Calculated properties

Pb4S2SeTe (Pm, no. 6) by r2SCAN => theoretical direct band gap 0.563 eV
CaHfNi2C2 (P-4m2, no. 115), -3% biaxial strain in the (001) plane, other dimensions held by r2SCAN => density of states within about 0.2 eV of the Fermi energy 0.353 states/eV per atom
WTiO4 (C2/m, no. 12) by MACE-MPA-0 (machine-learned potential) => volume 13 Å³ per atom
In4GaP2As3 (R3m, no. 160) by vdW-DF-C09 => E_form -0.2 eV per atom
WTe2, two-dimensional structure, +1.5% uniaxial strain along a shortest lattice vector by PBE => hole effective mass (harmonic mean over directions) 0.397 m0, strain energy Es 2.079 meV per atom, uniaxial stress (tension positive) 1.210 N/m
Sc2InGaS6 (P-6m2) by PBE => theoretical direct band gap 0.258 eV
6H-SiC (P63mc, no. 186), +2.4% biaxial strain in the (11-20) plane by PBEsol => lattice strain Δd/d0 of the (11-20) planes -0.709 %
Co5Pd (Amm2) by AM05 (remark: doubtful: it includes the strain energy of another functional's geometry) => E_form 0.1 eV per atom
ordered WS1.25Se0.75 (Pm, no. 6), Pm order with 25% unlike pairs by PBE+D3(BJ) => E_form -0.8 eV per atom
L10 FePd (P4/mmm, no. 123), spins alternating (110) planes by PBEsol => volume 13 Å³ per atom
PtCoNi6 (P4/mmm, no. 123) by PW91 (remark: doubtful: it includes the strain energy of another functional's geometry) => E_form 0.0 eV per atom
Sr2PbTi3O9 (P4/mmm), at 4 GPa by r2SCAN => me* 0.65 m0
TaVS5 (I4mm, no. 107), at 2 GPa by PBEsol => volume 30 Å³ per atom
AlB3N2As2 (Cm) by r2SCAN => density 4.487 g cm⁻³, nearest-neighbor distance averaged over all atoms 1.776 Å, lattice constant a 11.56 Å, lattice constant b 3.141 Å, c-axis lattice parameter 5.445 Å, β (conventional cell) 117.3 deg
AlGaO3 (R-3, no. 148), -1.5% biaxial strain in the (0001) plane by LDA => hole effective mass (harmonic mean over directions) 1.520 m0
Ag (I4/mmm) by r2SCAN => density of states within about 0.2 eV of the Fermi energy 0.267 states/eV per atom, average electron speed at the Fermi level 14.65 10⁵ m/s
NiAl3 (I4/mmm) by PBE => in-plane ρλ product 7.116 10⁻¹⁶ Ω m², c-axis resistivity–mean free path product 7.638 10⁻¹⁶ Ω m²
SnSi5C6 (C2), at 5 GPa by GFN1-xTB (tight binding) (remark: doubtful) => me* 0.43 m0
GeZrO4 (P21/m, no. 11), -2% uniaxial strain along [010] by SevenNet-l3i5 (machine-learned potential) => volume 12 Å³ per atom [measured: unstrained GeZrO4 (I41/a): volume 10.41 Å³/atom (diffraction)]
OsFeNi6 (C2/m, no. 12), -1.5% biaxial strain in the (001) plane by PBE => net magnetic moment μ 0.6 μ_B/atom
ordered InP0.5As0.5 (P3m1, no. 156) by PBE+D4 (remark: without LO-TO splitting) => ω_max(Γ) 303 cm⁻¹
TlGaPAs (Pmm2) by AM05 => volume 25 Å³ per atom
GaBAsSb (R3m, no. 160) by PBE => volume 20 Å³ per atom
Ge2SiN4 (I-42d, no. 122) by GLLB-SC => theoretical direct band gap 4.324 eV
ordered Ge0.5Si2.5N4 (I-4, no. 82), +1.5% biaxial strain in the (100) plane by GFN1-xTB (tight binding) (remark: doubtful) => hole effective mass (harmonic mean over directions) 2.541 m0
W3MoS4Se4 (P3m1) by PBE+D3(BJ) => hole effective mass (harmonic mean over directions) 0.764 m0
ordered Mg1.5Cd1.5Sb2 (P-42m, no. 111), at 3 GPa by r2SCAN => theoretical bandgap energy 0.0 eV
ScTi6V (P-6m2) by PET-OMAD-S (machine-learned potential) => min. optical phonon freq. at Γ (imag. as negative) 101.0 cm⁻¹
MgLaScO4 (I4mm, no. 107) by PBE => density 5.130 g cm⁻³, nearest-neighbor distance averaged over all atoms 1.986 Å, lattice constant a 3.854 Å, c-axis lattice parameter 11.86 Å, average Sc-site bond length (5 nearest neighbors) 2.334 Å
SnPtS2Se2 (Pm, no. 6) by PBE+D3(BJ) => volume 21 Å³ per atom
InGaAlP3 (P3m1) by PET-OMAD-S (machine-learned potential) => min. optical phonon freq. at Γ (imag. as negative) 53.79 cm⁻¹
CuBiCl4 (C2/m, no. 12) by SevenNet-l3i5+D3(BJ) (machine-learned potential) (remark: without LO-TO splitting) => ω_max(Γ) 233 cm⁻¹